Computed values

Within PBEsol, SnPbGe$_6$Te$_8$ (Cm) is found to have a calculated band-gap energy of 0.39 eV.

A 2D form of skippenite (Bi$_2$Se$_2$Te) (R$\bar{3}$m) (1-layer) was studied in r2SCAN+rVV10, where its calculated band-gap energy equals 1.52 eV. When bulk Bi2Se2Te (alloy, R-3m) is measured, the band gap is 0.25 eV (ARPES at 10-80 K).

Within PBE, rock-salt PbTe is found to have a calculated band-gap energy of 0.83 eV. In the lab, PbTe (Fm-3m) shows a band gap of 0.31 eV (rock salt, 300 K).

Within HSE06, a (001)-oriented surface of NaLuO$_2$ (I4$_1$/amd) (7.5 Å slab) is found to have a calculated band-gap energy of 4.05 eV.

Within HSE06@PBE, a sheet of B4N3P (R-3m) (3 layers) is found to have a calculated band-gap energy of 3.86 eV.

Within HSE06, Ga$_2$Al$_3$B$_3$N$_8$ (Pm) is found to have a calculated band-gap energy of 4.92 eV.

Within PBE, a 2D form of In$_3$Ga$_3$S$_3$Te$_2$Se is found to have a calculated band-gap energy of 1.96 eV.

A 2D form of SnPtS$_4$ (P2/m) (3 layers thick) was studied in HSE06@PBE, where its calculated band-gap energy equals 1.85 eV.